Computed values

rev-vdW-DF2 predicts that rocksalt TaC has an energy of formation of -0.7 eV per atom. When it is measured, the formation enthalpy is -146.4 kJ/mol (single crystal, 298 K).

LDA predicts that BN (space group F-43m) (remark: without LO-TO splitting) has a top optical phonon of 1068 cm⁻¹. Experiment gives it a highest zone-centre phonon of 1054 cm⁻¹.

PBEsol gives GdScS$_{3}$ (space group Pnma, orthorhombic) a calculated least direct gap of 1.16 eV. When it is measured, the band gap is 2.1 eV (optical band gap).

PBE gives Magnéli phase V$_{5}$O$_{9}$ (space group P$\bar{1}$, triclinic) a lattice constant a of 5.509 Å, a lattice constant b of 7.057 Å, a lattice constant c of 8.401 Å, a cell angle α of 69.26 degrees, a cell angle β of 75.21 degrees and a cell angle γ of 70.67 degrees. Experiment gives V5O9 (P-1) a = 5.467, b = 7.007 Å (X-ray diffraction, on the paper's own axes).

HSE06 predicts that HgSO$_{4}$ (space group Pmn2$_{1}$, orthorhombic) has an energy of formation of -1.1 eV per atom. In experiments on it, the formation enthalpy is -704.17 kJ/mol (298 K).

BLYP gives scacchite (MnCl$_{2}$) (remark: it relaxed far from the starting structure) a calculated least direct gap of 2.15 eV.

LAK gives Ba$_{2}$GdInTe$_{5}$ (space group Cmc2$_{1}$, orthorhombic) (remark: in its own antiferromagnetic order) a net moment of 0.0 μB per atom.

LDA gives B33 ZrNi a longitudinal speed of sound of 5.20 km/s, a transverse speed of sound of 2.21 km/s and a Debye temperature of 291 K. When it is measured, the Debye temperature is 270 K (CrB type).

r²SCANh predicts that rocksalt NaBr (space group Fm$\bar{3}$m, cubic) has an isotropic shear modulus of 13.5 GPa, an isotropic Young's modulus of 33.6 GPa, an isotropic Poisson's ratio of 0.246, an elastic constant C11 of 46.7 GPa, an elastic constant C12 of 9.7 GPa and an elastic constant C13 of 9.7 GPa. As measured, NaBr (Fm-3m) has a shear modulus of 11.4 GPa, a Young's modulus of 28 GPa (cubic, 293 K, polycrystalline average calculated from single-crystal elastic data), a Poisson's ratio of 0.264 (isotropic average of measured elastic constants), a C11 of 38.7 GPa (rock-salt, single crystal, 293 K) and a C12 of 10.01 GPa (300 K).

AM05 predicts that PtAs$_{2}$ (space group Pa$\bar{3}$, cubic) has an elastic constant C33 of 325 GPa, an elastic constant C44 of 74.3 GPa and an elastic constant C66 of 74.3 GPa.

r2SCAN predicts that monoclinic GaTe has a static permittivity of 10. In experiments on it, the static permittivity is 9.66 (monoclinic, in the basal plane).

r²SCANh gives Ba2YCu3O7 (space group Pmmm) (remark: in its own antiferromagnetic order) a net moment of 0.0 μB per atom.

vdW-DF-cx predicts that rutile-type IrO$_{2}$ has a net moment of 0.0 μB per atom.

r²SCAN with spin-orbit coupling gives iridarsenite (IrAs$_{2}$) (geometry optimized with r2SCAN) a calculated band gap of 0.9 eV. As measured, it has an optical gap of 1.0 eV (arsenopyrite type, powder, 298 K, approximate value, diffuse reflectance).

GLLB-SC gives VOCl (space group Pmmn, orthorhombic) (r2SCAN+U+rVV10 relaxed structure) a calculated least direct gap of 1.58 eV. As measured, VOCl (Pmmn) has a band gap of 2.0 eV.

HSE06+D3 predicts that Na3Li(SO4)2·6H2O (space group R3c) has a lattice constant a of 8.332 Å and a lattice constant c of 29.844 Å. In experiments on it, a = 8.44, c = 30.19 Å.

r²SCAN-L predicts that Na2SrGeS4 (space group R3c) has an energy of formation of -1.3 eV per atom.

r²SCANh predicts that Tl$_{6}$SI$_{4}$ (space group P4/mnc, tetragonal) has a calculated band gap of 2.4 eV. As measured, it has a band gap of 2.04 eV.

OFR2 gives epsilon-FeSi (space group P213) an elastic constant C33 of 430 GPa, an elastic constant C44 of 170 GPa and an elastic constant C66 of 170 GPa. When FeSi (P213) is measured, the C44 is 125.2 GPa (single crystal, 300 K).

LDA gives wulfenite (PbMoO4) (space group I41/a) a lattice constant a of 5.371 Å and a lattice constant c of 11.711 Å. When it is measured, a = 5.432 Å (tetragonal).

PBE gives monoclinic ZnAs$_{2}$ an energy of formation of -0.2 eV per atom. As measured, it has a formation enthalpy of -73.61 kJ/mol (emf of a molten-salt cell).

revTPSS predicts that Nb3Se5Cl7 (space group P21/m) (remark: it relaxed far from the starting structure) has an energy of formation of -1.0 eV per atom.

r²SCAN+D3 gives RuGa$_{2}$ (space group Fddd, orthorhombic) an energy of formation of -0.5 eV per atom. In experiments on it, the formation enthalpy is -123 kJ/mol, or -0.4249 eV/atom (powder, high-temperature direct synthesis calorimetry).

OFR2 predicts that body-centered cubic Nb has an isotropic shear modulus of 28.7 GPa, an isotropic Young's modulus of 81.8 GPa, an isotropic Poisson's ratio of 0.424, an elastic constant C11 of 250 GPa, an elastic constant C12 of 144 GPa and an elastic constant C13 of 144 GPa. In experiments on Nb (Im-3m), the shear modulus is 37.5 GPa (bcc), the Young's modulus is 105 GPa (293 K, isotropic aggregate), the Poisson's ratio is 0.4 (bcc, 298 K), the C11 is 245 GPa (bcc) and the C12 is 134 GPa (single crystal, 300 K).

r2SCAN gives zinc-blende ZnSe (space group F-43m) a static permittivity of 9. In the lab, it shows a static permittivity of 9.2 (zincblende).

revPBE predicts that CaTe$_{2}$O$_{5}$ (space group P2$_{1}$/c, monoclinic) has a static permittivity of 12. As measured, CaTe2O5 (phase not stated) has a static permittivity of 19.3 (ceramic, at 10 GHz).

revPBE gives rutile-type MnF$_{2}$ an electronic permittivity of 2.71. In experiments on it, the electronic permittivity is 2.25 (rutile, single crystal, along c, infrared reflectivity).

OFR2 predicts that PrNi (space group Cmcm) has a lattice constant a of 3.833 Å, a lattice constant b of 10.601 Å and a lattice constant c of 4.255 Å. As measured, it has a = 3.831, b = 10.543, c = 4.369 Å (diffraction, on the paper's own axes).

r2SCAN gives wurtzite GaN (space group P6$_{3}$mc, hexagonal) a highest phonon at Γ with LO-TO splitting of 739 cm⁻¹. Experimentally, it has a zone-centre LO phonon of 92 meV.

PBE+D3 gives fcc Ca (space group Fm$\bar{3}$m, cubic) an elastic constant C33 of 22.9 GPa, an elastic constant C44 of 12.6 GPa and an elastic constant C66 of 12.6 GPa. In the lab, Ca (Fm-3m) shows a C44 of 16.3 GPa (inelastic neutron scattering).

OFR2 gives spinel Co$_{3}$S$_{4}$ a volume of 14 Å³ per atom. Experimentally, Co3S4 (Fd-3m) has a volume of 14.84 Å³/atom (diffraction).

PBE+D3 predicts that tetragonal BiOI (space group P4/nmm) has a calculated least direct gap of 1.86 eV. In the lab, it shows a smallest direct gap of 1.94 eV (298 K, optical absorption).